Calculated properties

r2SCAN meta-GGA predicts that B2 USb has an energy of formation of -0.58 eV/atom. When USb (Fm-3m) is measured, the formation enthalpy is -138.1 kJ/mol (298.15 K, National Bureau of Standards selected thermochemical value).
DFT (PBE) predicts that BaSi2O5 (space group Cmc21) has an energy of formation of -2.86 eV/atom. In experiments on BaSi2O5 (Pnma), the formation enthalpy is -609 kcal/mol, or -3.301 eV/atom (298 K).
DFT (PBE) predicts that LiMnAlF6 (space group #146) has an energy of formation of -2.96 eV/atom.
r2SCAN meta-GGA gives NiPd (space group #227) an energy of formation of 0.07 eV/atom.
DFT (PBE) predicts that RbAgSm2S4 (space group Cmcm) has an energy of formation of -1.59 eV/atom.
r2SCAN meta-GGA gives Ni3Ga4Ge3 (space group #229) an energy of formation of -0.10 eV/atom.
r2SCAN meta-GGA predicts that FeIr3 (space group #194) has an energy of formation of -0.07 eV/atom.
HSE06 hybrid DFT gives NaSrP (space group #189) an energy of formation of -0.90 eV/atom.
r2SCAN+rVV10 gives wurtz-kesterite Ag2FeSiS4 an energy of formation of -0.49 eV/atom.
r2SCAN+U predicts that Cs2MgMnF6 (space group #166) has an energy of formation of -3.27 eV/atom.
HSE06 hybrid DFT gives RbBaF3 (space group R3c) an energy of formation of -3.46 eV/atom.
r2SCAN meta-GGA gives CsMnFeSe3 (space group #20) an energy of formation of -0.96 eV/atom.
HSE06 hybrid DFT predicts that Bi2HgTiO6 (space group #146) has an energy of formation of -1.52 eV/atom.
vdW-DF-cx predicts that YOCl (space group R-3m) has an energy of formation of -3.30 eV/atom. When YOCl (P4/nmm) is measured, the formation enthalpy is -1005 kJ/mol, or -3.472 eV/atom (powder, 298 K, solution calorimetry in 4 N HCl).
r2SCAN+rVV10 predicts that NaBiPd2F8 (space group #97) has an energy of formation of -2.09 eV/atom.
r2SCAN+rVV10 gives K3AuO2 (space group #72) an energy of formation of -1.14 eV/atom.